{"compound": "ScYBN₃", "space_group": "P3m1", "method": "PET-OMat-S (machine-learned potential)", "remark": "without LO-TO splitting", "highest zone-center phonon frequency [cm-1]": 695}
{"compound": "KS₃I", "space_group": "R3m", "method": "MACE-MPA-0 (machine-learned potential)", "remark": "without LO-TO splitting", "highest zone-center phonon frequency [cm-1]": 333}
{"compound": "LiCl", "space_group": "Fm-3m", "system": "on the lattice of LiBr", "method": "PBEsol", "remark": "without LO-TO splitting", "highest zone-center phonon frequency [cm-1]": 30, "experiment": "LiCl (Fm-3m): highest zone-centre phonon = 201 cm⁻¹ (film, far-infrared transmission)"}
{"compound": "TiZrPb₂O₆", "space_group": "I4mm", "system": "+2.4% strain along the [001] axis, no transverse cell relaxation", "method": "PBEsol", "remark": "without LO-TO splitting", "highest zone-center phonon frequency [cm-1]": 784}
{"compound": "α-cristobalite-like CO₂", "space_group": "P4₁2₁2", "method": "PBE", "remark": "doubtful; without LO-TO splitting", "highest zone-center phonon frequency [cm-1]": 1218, "experiment": "CO2 (alpha-CO2 (cubic), Pa-3): highest zone-centre phonon = 2344 cm⁻¹ (film, 65 K, infrared transmission spectroscopy)"}
{"compound": "BaSrF4", "space_group": "P4/mmm", "method": "LDA", "remark": "without LO-TO splitting", "highest zone-center phonon frequency [cm-1]": 358}
{"compound": "CuAu-type GaInAs₂", "system": "biaxial ε∥ = -0.8%, (001) plane", "method": "CHGNet 0.3.0 (machine-learned potential)", "remark": "without LO-TO splitting", "highest zone-center phonon frequency [cm-1]": 172}
{"compound": "cubic Li₂S", "method": "PBE+D3", "remark": "without LO-TO splitting", "highest zone-center phonon frequency [cm-1]": 414, "experiment": "highest zone-centre phonon = 373 cm⁻¹ (powder, Raman spectroscopy)"}
{"compound": "Al₁₀TaNb", "space_group": "P312", "method": "PET-OMat-S (machine-learned potential)", "remark": "without LO-TO splitting", "highest zone-center phonon frequency [cm-1]": 347}
{"compound": "marcasite-type RuAs₂", "system": "biaxial ε∥ = +2%, (001) plane", "method": "SevenNet-l3i5+D3(BJ) (machine-learned potential)", "remark": "without LO-TO splitting", "highest zone-center phonon frequency [cm-1]": 287}
{"compound": "Ge2SbNbO6", "space_group": "Amm2", "method": "MACE-MPA-0 (machine-learned potential)", "remark": "without LO-TO splitting", "highest zone-center phonon frequency [cm-1]": 745}
{"compound": "tetragonal LaOCl", "method": "PBE", "remark": "without LO-TO splitting", "highest zone-center phonon frequency [cm-1]": 448}